DFT-PBEsol run on KBiTi2O6 [P4/mmm], pressurized to 2.5 GPa finished: a-axis length = 3.877 Å, c = 7.727 Å, theoretical density = 6.289 g/cm^3, ⟨d_NN⟩ = 2.082 Å, minimum first-shell coordination distance d_min of K = 2.741 Å, longest center-to-vertex distance in the K coordination polyhedron = 2.855 Å; vs measured: K0.5Bi0.5TiO3 (alloy, tetragonal, P4mm) at ambient pressure: density = 5.77 g/cm³ (ceramic, 298 K, X-ray density, powder XRD Rietveld)
PBE+D4 run on NaAlTe2 [I4/mcm], +4.5% uniaxial strain along [100] finished: m_e* = 0.28 mₑ
DFT-PBE run on PdNiSn2 [P2_1/m] finished: atomic volume = 18.7 Å³ per atom
MS2 run on ordered Si0.125Ge0.875 [P-43m] finished: atomic volume = 22.4 Å³ per atom
DFT-PBEsol run on Ag2CrO4 (disilver chromate) [Cmcm] finished: a-axis length = 5.993 Å, cell parameter along the b axis = 9.140 Å, c = 6.872 Å, theoretical density = 5.853 g/cm^3, ⟨d_NN⟩ = 1.824 Å; vs measured: Ag2CrO4 (Pnma): density = 5.52 g/cm³
DFT-PBE run on alpha-Ga2O3 [R-3c], on the lattice of V2O3 finished: computed band-gap energy = 2.79 eV; vs measured: unstrained Ga2O3 (α, corundum, R-3c): band gap = 5.1 eV
DFT-PBEsol run on NaCl-type yttrium monotelluride finished: atomic volume = 28.0 Å³ per atom; vs measured: volume = 28.57 Å³/atom (diffraction)
DFT-PBE run on Sc3In2N5 [I4/mmm] (remark: without LO-TO splitting) finished: highest Γ-point phonon frequency = 608 cm-1
DFT-r2SCAN run on A15 Ti3Hg [Pm-3n] finished: theoretical density = 8.240 g/cm^3, ⟨d_NN⟩ = 2.665 Å, a-axis length = 5.177 Å, ⟨d⟩ from the Hg site to its 12 NNs = 2.894 Å; vs measured: a = 5.187 Å (diffraction)
DFT-r2SCAN run on TiTaCSi [R3m] (remark: doubtful: it includes the strain energy of another functional's geometry) finished: formation energy = -0.61 eV per atom
revPBE run on La2MgGe3Si3 [Amm2] finished: atomic volume = 22.9 Å³ per atom
PBE+D3(BJ) run on ordered WS1.75Se0.25 [Pm], uniaxially strained by -0.5% along [010] finished: atomic volume = 17.6 Å³ per atom
rev-vdW-DF2 run on Sn3CdO4 [C2/m] finished: ⟨d⟩ from the Cd site to its 2 NNs = 2.317 Å
DFT-PBE run on Sn3CdMgSe5 [Cm] finished: formation energy = -0.58 eV per atom
PET-OMat-S (machine-learned potential) run on Zn3SeTe2 [Imm2] finished: B_0 = 47 GPa
PBE+U run on Na5MnF8 [C2/m] finished: a-axis length = 11.53 Å, cell parameter along the b axis = 6.511 Å, c = 6.734 Å, conventional unit cell angle β = 124.0 deg
DFT-r2SCAN run on ordered ZnS0.5Se0.5 [P3m1] finished: reciprocal of the direction-averaged inverse hole effective mass = 0.434 mₑ
DFT (LDA) run on Pt3In [Pm-3m], at the lattice parameters of Ag3In finished: density of electronic states g(E) within roughly 0.2 eV on either side of the Fermi level = 0.884 states/eV per atom, mean magnitude of the group velocity on the Fermi surface = 3.494 10⁵ m/s
PBE+U run on Pt4V2Nb2O13 [Imm2] finished: atomic volume = 16.2 Å³ per atom
DFT-PBE run on Cu2InGaO4 [P-3m1] (remark: doubtful) finished: reciprocal of the direction-averaged inverse hole effective mass = 2.410 mₑ
DFT-PBE run on LiCaTiH6 [F-43m] finished: computed band-gap energy = 0.00 eV
rVV10 run on Ti3SSe5 [P3m1] finished: density of electronic states g(E) within roughly 0.2 eV on either side of the Fermi level = 0.295 states/eV per atom
DFT-PBEsol run on Os (osmium) [P6_3/mmc] finished: mean magnitude of the group velocity on the Fermi surface = 7.996 10⁵ m/s
LAK run on Zn5HgTe6 [P3m1] finished: m_e* = 0.12 mₑ
DFT-PBE run on ordered Zr0.75Ti0.25Se2 [Amm2] finished: theoretical density = 4.451 g/cm^3, ⟨d_NN⟩ = 2.575 Å, a-axis length = 5.321 Å, cell parameter along the b axis = 7.502 Å, c = 17.82 Å, ⟨d⟩ from the Se site to its 2 NNs = 2.619 Å
HSE06@PBE run on zinc-blende SiGe [F-43m] finished: computed band-gap energy = 1.13 eV; vs measured: Si0.5Ge0.5 (alloy, amorphous): optical gap = 1.45 eV (film, hydrogenated a-Si,Ge:H, about 50 at.% Ge, glow discharge, Tauc plot)
revPBE run on Cs3Bi2 [C2/c], uniaxially strained by +0.5% along [100] finished: density of electronic states g(E) within roughly 0.2 eV on either side of the Fermi level = 1.178 states/eV per atom
PET-MAD-S 1.6 (machine-learned potential) run on orthorhombic TiNiSi, pressurized to 6 GPa finished: atomic volume = 12.6 Å³ per atom; vs measured: TiNiSi (Pnma) at ambient pressure: volume = 13.19 Å³/atom (diffraction)
r2SCAN+rVV10 run on GeSe2 (germanium(IV) selenide) [Ibam] finished: m_e* = 0.47 mₑ
DFT-PBE run on Na2NiF6 [Fm-3m] finished: atomic volume = 12.6 Å³ per atom
DFT-r2SCAN run on NbSn3Se8 [P-6m2], at the lattice parameters of NbMo3Se8 finished: density of electronic states g(E) within roughly 0.4 eV on either side of the Fermi level = 0.635 states/eV per atom
DFT-PBEsol run on Ge2N2O [Cmc21], +1% uniaxial strain along [010] finished: a-axis length = 9.353 Å, cell parameter along the b axis = 5.853 Å, c = 5.140 Å, theoretical density = 4.467 g/cm^3, ⟨d_NN⟩ = 1.804 Å, minimum first-shell coordination distance d_min of N = 1.838 Å; vs measured: Ge2N2O (Cmc21): a = 9.312, b = 5.755, c = 5.105 Å (time-of-flight neutron diffraction, on the paper's own axes)